Computed values

r²SCAN run on TmAu2 (I4/mmm) finished: cell volume per atom = 20.0 Å3/atom [lab value: volume = 19.69 Å³/atom (diffraction)]